Computed values

- (11-20)-oriented AlBAs2 surface (space group R3m), 7.4 Å thick: DFT (PBE) E_vac − E_VBM 5.11 eV
- 2H-WS2 (space group P63/mmc), sheet, 5 layers: PBE0@PBE E_vac − E_VBM 5.73 eV [experimental value: WS2 (R3m): ionisation energy = 5.74 eV (film, 1 layer)]
- (11-20)-oriented ordered Cs0.5Rb0.5F surface (space group R-3m), 6.3 Å thick: DFT (PBE) E_vac − E_VBM 4.96 eV
- wolframite InTaO4 (space group P2/c), (010) surface, 11.6 Å film: BLYP E_vac − E_VBM 6.70 eV
- InTe, two-dimensional crystal: DFT (PBEsol) E_vac − E_VBM 5.46 eV
- Li4PH (space group I41/a), (001) surface, 6.0 Å film: DFT (PBEsol) E_vac − E_VBM 3.44 eV
- cerussite (PbCO3) (space group Pnma), (010) slab, 5.2 Å thick: HSE06@PBE E_vac − E_VBM 7.91 eV
- CaZrS3 (space group Pnma), (010) surface, 3.7 Å film: DFT (PBEsol) E_vac − E_VBM 6.20 eV
- CdZnSe2 (space group P3m1), (11-20) surface, 8.4 Å film: DFT (PBEsol) E_vac − E_VBM 5.88 eV
- (100)-oriented Zn3SSe2 surface (space group Cmc21), 5.9 Å thick: DFT (PBEsol) E_vac − E_VBM 6.09 eV
- PtS2 (space group P-3m1), sheet, 3 layers: PBE+D3(BJ) E_vac − E_VBM 5.41 eV
- Sn3S2Se4 (space group C2/m), two-dimensional crystal, 2L: PBE+D3(BJ) E_vac − E_VBM 5.92 eV